First-principles data

Ti3Co2Au2 (I4/mmm)
functional: r2SCAN
calculated energy band gap: 0.00 eV

Ba<sub>2</sub>Sb<sub>2</sub>O<sub>7</sub> (Imma)
functional: r2SCAN
calculated energy band gap: 1.86 eV

Gd<sub>3</sub>InS<sub>6</sub> (Pnnm)
functional: r2SCAN
calculated energy band gap: 1.38 eV

Lu<sub>2</sub>YC (R-3m)
functional: r2SCAN+D4
calculated energy band gap: 0.00 eV

GdAg<sub>24</sub>InAl<sub>6</sub>F<sub>48</sub> (P-1)
functional: HSE06
calculated energy band gap: 3.15 eV

La2BiInO7 (Imma)
functional: HSE06
calculated energy band gap: 2.15 eV

Cs<sub>2</sub>SrTaO<sub>4</sub>F (P4/nmm)
functional: r2SCAN
calculated energy band gap: 3.74 eV

β-HgS
functional: HSEsol
calculated energy band gap: 0.30 eV
experiment: HgS (F-43m): optical gap 0.54 eV (film, absorption edge from transmission and reflection)

Zr<sub>2</sub>GeSeS<sub>4</sub> (R3m)
functional: r2SCAN
calculated energy band gap: 0.34 eV

Ta3VSb12O32 (P1)
functional: DD-r2SCANH with spin-orbit coupling
calculated energy band gap: 3.02 eV

LiMgVO<sub>4</sub> (Cmcm)
functional: HSE06
calculated energy band gap: 5.04 eV
experiment: band gap 3.43 eV (powder, UV-Vis diffuse reflectance)

NaSnN (P6<sub>3</sub>mc)
functional: HSE06
calculated energy band gap: 1.79 eV

Tb<sub>2</sub>Ge<sub>2</sub>O<sub>7</sub> (C2/m)
functional: an optimally tuned hybrid
remark: 4f levels left out
calculated energy band gap: 7.14 eV

AgAl<sub>27</sub>Sn<sub>14</sub>Te<sub>14</sub> (P1)
functional: HSEsol
calculated energy band gap: 0.78 eV

K<sub>2</sub>ZrO<sub>2</sub>(O<sub>2</sub>) (Cmcm)
functional: HSE06
calculated energy band gap: 4.66 eV

MgZnBe2Se4 (Pmn21)
functional: r2SCAN
calculated energy band gap: 3.34 eV

Ba<sub>3</sub>Mo<sub>2</sub>O<sub>9</sub> (P6<sub>3</sub>/mmc)
functional: r2SCAN+U
calculated energy band gap: 3.07 eV

CCTO (CaCu<sub>3</sub>Ti<sub>4</sub>O<sub>12</sub>)
functional: HSE06
calculated energy band gap: 3.23 eV
experiment: band gap 1.27 eV (indirect)

LiAlGeSiN<sub>4</sub> (I-4)
functional: r2SCAN
calculated energy band gap: 3.72 eV

Nd4C3O4 (P2/m)
functional: HSE06
remark: 4f levels left out
calculated energy band gap: 1.38 eV

HfNb<sub>2</sub>C<sub>2</sub> (R-3m)
functional: r2SCAN
calculated energy band gap: 0.00 eV

CaY2O4 (Fd-3m)
functional: r2SCANh
calculated energy band gap: 5.66 eV

Cs<sub>3</sub>Ga<sub>9</sub>Al<sub>4</sub>As<sub>10</sub> (Pm-3)
functional: HSE06
calculated energy band gap: 0.08 eV

Hg<sub>2</sub>Cd<sub>2</sub>Te<sub>3</sub>Se (Pmm2)
functional: HSE06
calculated energy band gap: 0.59 eV

CaCdHf<sub>2</sub>O<sub>6</sub> (Pmc2<sub>1</sub>)
functional: HSE06
calculated energy band gap: 4.84 eV

Ca<sub>7</sub>Mg<sub>2</sub>Te<sub>4</sub>Se<sub>5</sub> (P-3m1)
functional: r2SCAN
calculated energy band gap: 1.88 eV

Cs<sub>2</sub>HgSiTe<sub>4</sub> (C2)
functional: HSE06
calculated energy band gap: 1.97 eV

TiSi2P4 (R3m)
functional: HSE06
calculated energy band gap: 0.85 eV

MgCdBe<sub>2</sub>S<sub>4</sub> (C222<sub>1</sub>)
functional: HSE06
calculated energy band gap: 4.01 eV

LuB<sub>2</sub>C<sub>2</sub> (Pbam)
functional: PBEsol
calculated energy band gap: 0.00 eV
experiment: LuB2C2 (phase not stated): band gap 0 eV (a metal, no gap)

MgIn<sub>10</sub>Se<sub>10</sub>S<sub>6</sub> (R3m)
functional: HSE06
calculated energy band gap: 0.97 eV

Hf<sub>16</sub>Ti<sub>7</sub>IrO<sub>47</sub>F (Amm2)
functional: r2SCANh
calculated energy band gap: 2.22 eV